{"compound": "orthorhombic ordered LiTa0.5Nb0.5O3", "space_group": "Amm2, no. 38", "system": "+3% equibiaxial strain in (100)", "method": "HSE06@PBE", "calculated direct band gap [eV]": 5.475}
{"compound": "CsCl-type AuLi", "method": "PET-MAD-S 1.6 (machine-learned potential)", "atomic volume [A^3/atom]": 15}
{"compound": "GeO2", "space_group": "C2/c", "method": "PBEsol+D3", "enthalpy of formation [eV per atom]": -1.6, "experiment": "GeO2 (phase not stated): formation enthalpy -580 kJ/mol (298 K)"}
{"compound": "orthorhombic intermetallic TiNbAl6", "space_group": "Cmmm, no. 65", "system": "uniaxially strained by -1.5% along [100]", "method": "GGA-PBE", "remark": "without LO-TO splitting", "ω_max(Γ) [cm⁻¹]": 396}
{"compound": "trigonal Al3P2As", "space_group": "P3m1, no. 156", "method": "DFT-LDA", "polycrystalline transverse sound velocity [km/s]": 4.023, "Debye temperature Θ_D from the average sound velocity [K]": 484.7}
{"compound": "β-MnO2", "space_group": "P4_2/mnm, no. 136", "method": "PW91", "electronic DOS in a window of about ±0.2 eV centered on the Fermi energy [states/eV per atom]": 0.214, "maximum local spin moment [μ_B]": 2.415, "experiment": "ordered moment 2.34 μB (rutile, for Mn, neutron scattering)"}
{"compound": "lead bismuth telluride (PbBi2Te4)", "system": "2D sheet", "method": "GGA-PBEsol", "ionization potential [eV]": 5.4}
{"compound": "TiMoS3Se", "space_group": "P3m1", "system": "-0.75% biaxial strain in the (0001) plane", "method": "GFN1-xTB (tight binding)", "remark": "doubtful: it relaxed to a cell whose proportions differ from the given one's by over 8%", "electronic DOS in a window of about ±0.4 eV centered on the Fermi energy [states/eV per atom]": 0.480, "strain energy per atom [meV atom⁻¹]": 1.037, "direction-averaged in-plane stress σ_ip (positive for tension) [GPa]": -1.294}